Calculated properties

formula & space group & case & method & remark & result & experiment \\
\hline
Ge1 Sb2 Se2 Te2 & #160 & - & rev-vdW-DF2 & - & lattice constant a 4.160 Å; cell parameter along the c axis 39.97 Å & - \\
I2 Zn1 & #137 & free-standing 2D crystal, 3 layers thick & rVV10 & - & valence band maximum below the vacuum level 6.00 eV & - \\
Ba1 Hf2 O6 Pb1 & #107 & - & SevenNet-l3i5 (machine-learned potential) & - & formation energy -2.97 eV/atom & - \\
Ba2SrTi3O9 & P4mm & neutral Ba vacancy (site 2 of 2), 30-atom cell & DFT-r2SCAN & - & total spin moment per cell 1.931 μ_B; highest spin magnetic moment among all atomic sites 0.157 μ_B & - \\
Al2 C1 S1 & #160 & - & DFT-PBE & - & DOS near E$_F$ (about ±0.2 eV) 0.133 states/eV per atom & - \\
Sb4 Se3 Te3 & #8 & free-standing 2D crystal, 3 layers thick & r²SCAN+rVV10 & doubtful & electron affinity (EA) 4.34 eV & - \\
hexagonal Ge2Bi2Te5 & P-3m1 & neutral Ge interstitial, 36-atom cell & rev-vdW-DF2 & - & highest spin magnetic moment among all atomic sites 0.003 μ_B & - \\
Al2 As1 Sb1(11-20) slab & #160 & t$_{film}$ = 12.6 Å & optB88-vdW & - & valence band maximum below the vacuum level 5.20 eV & - \\
LaIrCd & P-62m & - & optB88-vdW & doubtful: it includes the strain energy of another functional's geometry & formation energy -0.61 eV/atom & - \\
Cl1 Sb1 Sn2(11-20) slab & #166 & t$_{film}$ = 4.5 Å & DFT-PBE & - & mean NN distance 2.828 Å; slab thickness between the outermost nuclei 2.579 Å; minimum atomic pair distance r$_{min}$ 2.775 Å & - \\
C1 Ta1 V1 & #156 & - & DFT-PBEsol & doubtful & average electron speed at the Fermi level 2.430 10⁵ m/s & - \\
O2 Ti1 & - & thin (100)-oriented layer, thickness t ≈ 9 Å & DFT-HSE06 & - & calculated energy band gap 3.91 eV & - \\
C1 Hf3 N2 & #71 & - & PET-OMat-S (machine-learned potential) & - & B$_0$ 248 GPa & - \\
S3 Sb2 & #62 & - & DFT-PBE & doubtful: it includes the strain energy of another functional's geometry & formation energy -0.21 eV/atom & formation enthalpy -151.7 kJ/mol (298 K, EMF of concentration cells) \\
D019 WCo$_3$(0001) slab & #194 & t$_{film}$ = 8.2 Å & DFT-PBE & - & calculated energy band gap 0.00 eV & - \\
Co2 Ni2 Ru1 Si10 & #44 & - & r²SCAN+rVV10 & doubtful: it includes the strain energy of another functional's geometry & formation energy -0.40 eV/atom & - \\